Computed values

| Compound | Space group | Case | Functional | Result | lab value |
|---|---|---|---|---|---|
| Na$_5$Ge$_2$ | R$\bar{3}$m | - | r2SCAN+rVV10 | magnetic moment 0.0 μ_B/atom | - |
| Ca$_6$RhPt | P$\bar{3}$1c | - | r2SCAN | density 3.30 g/cm^3; energy relative to competing phases 39 meV/atom; atomization energy per atom 3.40 eV atom⁻¹; density of states at the Fermi energy 0.53 per eV per atom | - |
| Co$_2$HfAl | Fm$\bar{3}$m | - | r2SCAN | chroma in the L*a*b* color space 4; L* 72; CIELAB a* 2; b* -3; smallest principal plasma frequency ħω_p 1.28 eV; intermediate-to-maximum principal plasma frequency ratio 1 | - |
| MgBe$_2$Se$_3$ | Cmc2$_1$ | temperature: 300 | r2SCAN+rVV10 | c-axis lattice thermal conductivity at 300 K from the Boltzmann transport equation with r2SCAN 20.57 W/mK | - |
| NaZn$_2$AlS$_4$ | I$\bar{4}$2m | - | r2SCAN+rVV10 | formation energy -1.1 eV atom⁻¹ | - |
| Zr5NbC6 | C2/m | - | r2SCAN | r2SCAN plasma frequency 4.36 eV; r2SCAN resistivity of a square wire of width 8 nm at 300 K 44.0 μΩ cm; r2SCAN electron-phonon resistivity at 77 K in the Ziman approximation 1.47 μΩ cm; Drude scattering time τ at 300 K 12.7 fs; r2SCAN relative temperature coefficient of the electron-phonon resistivity, d(ln ρ)/dT, at 300 K 0.482 % per K; maximum-to-minimum directional resistivity ratio from the r²SCAN functional 1.09 | - |
| MgZn2Te3 | Cc | temperature: 300, grain: 20, mass of: Mg, mass: 200.6 | Boltzmann equation in r2SCAN+rVV10, with Mg's mass set to 200.6 | r2SCAN Boltzmann-transport lattice thermal conductivity κ$_{lat}$ at 300 K, averaged over x, y and z, with the mass of one element artificially changed 5.05 W/mK; lattice thermal conductivity along the most conductive direction at 300 K (BTE, r2SCAN, atomic mass of one element changed) 5.46 W/mK; lattice thermal conductivity along the least conductive direction at 300 K (BTE, r2SCAN, one element's atomic mass modified) 4.64 W/mK; r2SCAN-BTE phonon thermal conductivity anisotropy factor (highest/lowest direction) at 300 K after changing the atomic mass of one element 1.18; isotopically pure average lattice thermal conductivity at 300 K (r2SCAN, BTE, one element's mass changed) 5.21 W/mK; average phonon linewidth-to-frequency ratio at 300 K from the r2SCAN Boltzmann transport equation with the mass of one element modified 1.15 % | - |
| Cs$_2$PtS$_2$ | Immm | - | r2SCAN+rVV10 | volume per atom 28 Å^3/atom | - |
| Sr3Ag6Cd5 | Immm | - | r2SCAN | theoretical band-gap energy 0.0 eV | - |
| PKU-5 (Al4B6O15) | - | (4-3-11) surface | r2SCAN+rVV10 | surface energy per unit area 1.5 J m-2 | - |
| CuAl$_3$As$_2$Se$_2$ | P$\bar{4}$m2 | gap: HSE06, wavelength: 1550, thickness: 500 | r2SCAN | theoretical Kane energy at the minimum direct band gap 0.00 eV | - |
| LuZn3GaO6 | R3m | temperature: 300, mass of: Lu, mass: 66.0 | Boltzmann equation in r2SCAN, with Lu's mass set to 66 | share of κ$_{lat}$ due to interband phonon tunnelling at 300 K (r2SCAN, Boltzmann equation, mass substitution on one element) 1.47 %; four-phonon contribution to the total scattering rate of heat-carrying phonons at 300 K with one element's mass modified (BTE, r2SCAN) 7.4 %; κ-weighted median phonon MFP at 300 K with mass substitution on one element (Boltzmann transport, r2SCAN meta-GGA) 75.3 nm; κ$_L$ along a at 300 K (BTE, r2SCAN, one element's mass modified) 22.61 W/mK; phonon thermal conductivity along the b axis at T = 300 K from r²SCAN Boltzmann transport calculations with the mass of one atomic species modified 22.61 W/mK; c-axis lattice thermal conductivity at 300 K from the Boltzmann transport equation in r2SCAN with the atomic mass of one element altered 9.75 W/mK | - |
| Sr3Au4Si4 | Immm | - | Ziman's formula (on r2SCAN's electron-phonon coupling, with PBEsol's spin-orbit correction) | temperature coefficient of the phonon-limited resistivity at 300 K (r2SCAN, with any spin-orbit correction) 0.359 % per K | - |
| CsSnS$_3$ | P$\bar{1}$ | - | rev-vdW-DF2 | magnetic moment 0.0 μ_B/atom | - |
| V$_8$Sn | R$\bar{3}$ | (10$\bar{1}$0)-oriented surface | PBEsol | surface energy per unit area 2.4 J m-2 | - |
| chalcopyrite copper gallium diselenide | - | - | r2SCAN | volume per atom 22 Å^3/atom | volume 21.76 Å³/atom (293 K, diffraction) |